Calculated properties

crystal & symmetry & case & experimental value & theory & remark & result \\
\hline
Co₂Pt & Cmcm & - & - & DFT-HSE06 & - & density of states within about 0.2 eV of the Fermi level 0.343 states/eV per atom; spin polarisation near the Fermi level -23.62 %; largest spin moment on one atom 2.232 μB \\
VSnO₂ & R3̄m & - & - & DFT-r2SCAN & doubtful: the cell is unstable against strain in DFT & elastic constant C11 74.28 GPa; elastic constant C12 263.6 GPa; elastic constant C13 54.58 GPa; elastic constant C33 299.7 GPa; elastic constant C44 29.58 GPa \\
Ca₄Ir₂Co₂AlGa & C2 & - & - & HISS & - & magnetic moment 0.33 μB per atom \\
K2SrTa2O7 & I4/mmm & -3% uniaxial strain along [110] & unstrained K2SrTa2O7 (Ruddlesden-Popper type, I4/mmm): a = 3.977, c = 21.706 Å & DFT-HSE06 & - & lattice constant a 3.939 Å; lattice constant c 22.01 Å; density 6.225 g/cm³; mean distance to the nearest neighbour 2.138 Å; shortest distance from O to its first shell of neighbours 1.850 Å; longest distance from O to its first shell of neighbours 2.119 Å \\
VNi & Pm3̄m & - & - & rev-vdW-DF2 & doubtful: the cell is unstable against strain in DFT & elastic constant C11 147.9 GPa; elastic constant C12 213.8 GPa; elastic constant C44 75.23 GPa \\
Cu₂ZnZrSSe₃ & P1 & - & - & PET-MAD-S 1.6 (machine-learned potential) & - & volume 22.2 Å³ per atom \\
FePd₃Pt₅ & Imm2 & spins alternating (110) planes & - & DFT-r2SCAN & - & density of states within about 0.4 eV of the Fermi level 0.969 states/eV per atom; largest spin moment on one atom 3.637 μB; energy relative to the ferromagnetic start 134.7 meV per Fe atom \\
V₃Mo₃Ge₂ & Pmm2 & on the lattice of V3Cr3Ge2 & - & SG4 & - & calculated band gap 0.00 eV \\
PNO₂F₆ & C2/m & at 2 GPa & - & mTASK & - & calculated band gap 4.89 eV \\
HfNbCoGe₂ & C2/m & - & - & DFT-r2SCAN & - & calculated band gap 0.00 eV \\
Y2Al3 & Cmcm & - & - & DFT-HSE06 & - & volume 22.3 Å³ per atom \\
K₂Ti₄O₉ & C2/m & at 16 GPa & K2Ti4O9 (C2/m) at ambient pressure: band gap 3.54 eV (optical absorption edge) & DD-r2SCANH & - & calculated band gap 5.86 eV \\
Pb₃Hg₃S₂Te₄ & P4mm & - & - & DFT-PBEsol & - & reflectance at 589 nm 59.30 %; refractive index at 193 nm 1.187; extinction coefficient at 193 nm 1.538 \\
TaNb₂MoS₈ & Pmm2 & at 0.5 GPa & - & GFN1-xTB (tight binding) & doubtful: this method may have relaxed the cell to another structure than the given one & density of states within about 0.4 eV of the Fermi level 0.684 states/eV per atom \\
TaNbW₂ & Pmmm & - & - & DFT-PBEsol & - & lowest optical phonon at the zone centre (negative if imaginary) 143.3 cm⁻¹ \\
TaSiGe & P3112 & - & TaSiGe (phase not stated): band gap 0 eV (metallic, no gap) & HSE03 & - & calculated band gap 0.00 eV \\
MgLaAgPb2 & I-4m2 & - & - & optB88-vdW & - & volume 27.8 Å³ per atom \\
MnFe4Ni3 & Pmm2 & - & - & TASK & - & density of states within about 0.2 eV of the Fermi level 0.752 states/eV per atom; spin polarisation near the Fermi level -66.06 %; largest spin moment on one atom 3.487 μB \\
MnAsS₄ & C2/m & spins up-up-down & - & rev-vdW-DF2 & - & calculated band gap 0.00 eV \\
HgSbAs & C2/m & - & - & rev-vdW-DF2 & - & formation energy 0.11 eV per atom \\
LaYSi2O7 & C2 & C2 order with 100% unlike pairs & - & AM05 & - & calculated band gap 4.87 eV \\
Nb₃Mn₂Pd & P4/mmm & - & - & DFT-r2SCAN & - & density of states within about 0.2 eV of the Fermi level 0.497 states/eV per atom \\
Ti₂Sb & Pnma & - & - & DFT (LDA) & doubtful: it includes the strain energy of another functional's geometry & formation energy -0.52 eV per atom \\
Mg₂RuCu & P4/mmm & +3% biaxial strain in the (110) plane & - & DFT-r2SCAN & - & volume 15.4 Å³ per atom \\
ZnTl₂CdF₆ & P4/mmm & at 3 GPa & - & DFT-PBEsol & - & calculated smallest direct gap 3.834 eV \\
SrSbAsO₆ & P3̄1m & - & - & DFT (LDA) & - & volume 13.2 Å³ per atom \\
Nb₇Cr & I4/mmm & - & - & MACE-MPA-0 (machine-learned potential) & - & shear modulus (Hill average) 17.90 GPa; Young's modulus (Hill average) 51.99 GPa; elastic constant C11 214.4 GPa; elastic constant C12 199.0 GPa; elastic constant C13 127.8 GPa; elastic constant C33 288.1 GPa \\
Al₂BiO₅ & C2/c & - & - & AM05 & doubtful: it includes the strain energy of another functional's geometry & formation energy -2.07 eV per atom \\
Hf₄Se₇Te & P3m1 & -1.5% biaxial strain in the (0001) plane & - & HSE06+D3(BJ) & - & calculated band gap 0.00 eV \\
LaIn₂BiTe₄ & P2/m & - & - & PET-OMat-S (machine-learned potential) & - & volume 36.5 Å³ per atom \\
Se & P1̄ & at 1 GPa & Se (P21/c) at ambient pressure: volume 29.81 Å³/atom (299 K, diffraction) & r2SCAN+D3(BJ) & - & volume 28.7 Å³ per atom \\
ReO3 & P6/mmm & on the lattice of WO3 & - & DFT-r2SCAN & - & mean distance to the nearest neighbour 1.983 Å; mean distance from the Re site to its 8 nearest neighbours 2.032 Å \\